{"formula": "AuCu3-type UAl3", "case": "(111) slab, 12.2 Å slab", "expt.": "bulk UAl3 (Pm-3m): band gap = 0 eV (a metal, no gap)", "xc": "GGA-PBEsol", "remark": "not the ground state; doubtful", "calculated bandgap [eV]": 0.00}
{"formula": "rhombohedral Ca2LaAl9", "sg": "R-3m, #166", "case": "Ca-site Sr, site fraction 1/8", "xc": "r2SCAN+SOC", "D(E) averaged from about 0.4 eV below to about 0.4 eV above EF [states/eV per atom]": 0.414}
{"formula": "orthorhombic InGa4P4As", "sg": "Imm2, #44", "case": "Ga-site Sn (site 3 of 4), site fraction 1/12", "xc": "LDA", "remark": "doubtful: it includes the strain energy of another functional's geometry", "substitutional energy [eV]": 1.65}
{"formula": "rhombohedral LiAuH2", "sg": "R-3m, #166", "case": "(11-20) slab, 4.7 Å slab", "xc": "HSE", "VBM depth below vacuum [eV]": 5.51}
{"formula": "rhombohedral Cr3C2", "sg": "R-3c, #167", "xc": "r²SCAN", "remark": "without LO-TO splitting", "ω_max(Γ) [cm⁻¹]": 706}
{"formula": "tetragonal BaPd2Ag4", "sg": "I4/mmm, #139", "case": "neutral Ba vacancy, 28-atom simulation cell", "xc": "r²SCAN", "mean outward relaxation of the nearest neighbours around the defect [Å]": -0.080, "maximum host-atom displacement [Å]": 0.398}
{"formula": "monoclinic Rb2OsO2F4", "sg": "C2/m, #12", "case": "neutral Os vacancy, 36-atom simulation cell", "xc": "r2SCAN0", "calculated max. energy gap near EF [eV]": 1.481, "calculated energy separation between the highest filled and lowest empty states [eV]": 0.000, "max. atomic spin moment ms [μ_B]": 0.363}
{"formula": "rhombohedral Ir4Bi4TeS3", "sg": "R3, #146", "xc": "PET-OMAD-S (machine-learned potential)", "E_f [eV/atom]": -0.24}
{"formula": "Zn3Al", "sg": "P4/mmm", "case": "Ag substituting for Zn (next to 4 Al and 8 Zn), 1 in 24", "xc": "r²SCAN", "remark": "doubtful", "substitutional energy [eV]": -0.08}
{"formula": "tetragonal B2CSe", "sg": "I-42d, #122", "xc": "LAK", "atomic volume [Å^3/atom]": 10.0}
{"formula": "orthorhombic InGa3N4", "sg": "Pmm2, #25", "case": "neutral Ga antisite on the In site, 32-atom simulation cell", "expt.": "In0.25Ga0.75N (alloy, wurtzite, P63mc): band gap = 2.71 eV (film, spectroscopic ellipsometry)", "xc": "DD-RSH-CAM", "calculated max. energy gap near EF [eV]": 2.456, "calculated energy separation between the highest filled and lowest empty states [eV]": 2.456}
{"formula": "Ni2Sn3", "case": "slab cut parallel to the (0001) plane, approx. thickness 12 Å, In instead of the outermost Sn", "xc": "HSE", "calculated bandgap [eV]": 0.00}